Q: What does HSE06 give for ZnInAlSe4 [No. 82]?
A: The calculated least direct gap is 2.55 eV, the calculated band gap with spin-orbit coupling is 2.41 eV and the calculated least direct gap with spin-orbit coupling is 2.41 eV.

Task: estimate the HSE06 result for GdCuO3 [No. 62].
Answer: calculated least direct gap 1.58 eV

Q: What does HSE06 give for Rb2CeP2S7 [No. 5]?
A: The calculated least direct gap is 3.31 eV.

Task: estimate the HSE06 result for RbHg2I [No. 63].
Answer: calculated least direct gap 2.05 eV, calculated band gap with spin-orbit coupling 1.31 eV and calculated least direct gap with spin-orbit coupling 1.89 eV

Task: estimate the HSE06 result for AgPbSeF [No. 129].
Answer: calculated least direct gap 2.38 eV, calculated band gap with spin-orbit coupling 1.79 eV and calculated least direct gap with spin-orbit coupling 2.16 eV

Q: What does r2SCAN give for SrDyF5 [C2/c] (remark: 4f levels left out)?
A: The calculated least direct gap is 8.07 eV.

Task: estimate the HSE06 result for Ba2EuReO6 [No. 87].
Answer: calculated least direct gap 0.42 eV

Q: What does HSE06 give for C16H16CuN2O5 [No. 2]?
A: The calculated least direct gap is 3.83 eV.

Task: estimate the HSE06 result for BiCdSe2Br [No. 12].
Answer: calculated least direct gap 2.02 eV, calculated band gap with spin-orbit coupling 1.64 eV and calculated least direct gap with spin-orbit coupling 1.64 eV

In the lab, Na3PS4 (P-421c) shows a band gap of 4.05 eV (powder, UV-vis diffuse reflectance).
Q: What does HSE06 give for tetragonal sodium thiophosphate [No. 114]?
A: The calculated least direct gap is 3.38 eV and the calculated band gap with spin-orbit coupling is 3.36 eV.

Q: What does HSE06 give for Ti2Ni2AlBi [No. 122]?
A: The calculated least direct gap is 0.66 eV, the calculated band gap with spin-orbit coupling is 0.66 eV and the calculated least direct gap with spin-orbit coupling is 0.66 eV.

In experiments on Ru2Ge3 (Pbcn), the band gap is 0.52 eV (orthorhombic, resistivity vs temperature).
Task: estimate the r2SCAN result for low-temperature Ru2Ge3.
Answer: calculated least direct gap 0.53 eV

Task: estimate the HSE06 result for La2Cu2O5 [P-1].
Answer: calculated least direct gap 2.71 eV

Task: estimate the r2SCAN result for Cr3Al [No. 71].
Answer: calculated least direct gap 0.48 eV

Task: estimate the GW (G₀W₀@r2SCAN) result for ZnGaPS [R3m].
Answer: calculated least direct gap 3.04 eV, quasiparticle weight at valence top 0.78, quasiparticle weight at conduction bottom 0.80, calculated band gap with spin-orbit coupling 3.00 eV and calculated least direct gap with spin-orbit coupling 3.02 eV

Q: What does HSE06 give for CdZr4(PO4)6 [R-3]?
A: The calculated least direct gap is 5.88 eV and the calculated band gap with spin-orbit coupling is 5.88 eV.

Q: What does HSE06 give for BaCa2MgSi2O8 [No. 147]?
A: The calculated least direct gap is 7.05 eV and the calculated band gap with spin-orbit coupling is 6.93 eV.

Task: estimate the HSE06 result for CeBiFe2O6 [No. 7].
Answer: calculated least direct gap 2.30 eV

Task: estimate the HSE06 result for C6H22CuN4O8 [No. 2].
Answer: calculated least direct gap 4.87 eV

As measured, BaTiS3 (hexagonal, P63cm) has a band gap of 0.3 eV (approximate value).
Task: estimate the r2SCAN result for BaTiS3 (barium titanium sulfide) [No. 62].
Answer: calculated least direct gap 0.29 eV

Q: What does HSE06 give for LiCaWF8 [No. 82]?
A: The calculated least direct gap is 3.49 eV.

Task: estimate the HSE06 result for LiZnBr3 [No. 11].
Answer: calculated least direct gap 4.74 eV, calculated band gap with spin-orbit coupling 4.62 eV and calculated least direct gap with spin-orbit coupling 4.62 eV

Task: estimate the r2SCAN+rVV10 result for C16H12BrNO3 [No. 2].
Answer: calculated least direct gap 2.67 eV

Task: estimate the r2SCAN result for RbBa2ReN4 [No. 4].
Answer: calculated least direct gap 3.08 eV and calculated band gap with spin-orbit coupling 3.02 eV

Task: estimate the HSE06 result for Ba2Mo3O10 [No. 12].
Answer: calculated least direct gap 1.33 eV

Q: What does HSE06 give for K5Ce2(SO4)6·H2O [Cc]?
A: The calculated least direct gap is 0.26 eV.

Task: estimate the HSE06 result for Sr2TiF7 [No. 14].
Answer: calculated least direct gap 3.27 eV

Task: estimate the HSE06 result for Rb2NaAsO4 [No. 11].
Answer: calculated least direct gap 5.48 eV and calculated band gap with spin-orbit coupling 5.46 eV

Task: estimate the HSE06 result for MnPtF6 [No. 148].
Answer: calculated least direct gap 3.48 eV and calculated band gap with spin-orbit coupling 3.48 eV

Task: estimate the HSE06 result for BaSc2F8 [No. 5].
Answer: calculated least direct gap 8.89 eV and calculated band gap with spin-orbit coupling 8.87 eV

Q: What does HSE06 give for Cd2Nb2O7 (cadmium pyroniobate) [No. 46]?
A: The calculated least direct gap is 4.00 eV and the calculated band gap with spin-orbit coupling is 3.55 eV.

Task: estimate the HSE06 result for C6H6NO8PrS [No. 2] (remark: 4f levels left out).
Answer: calculated least direct gap 4.13 eV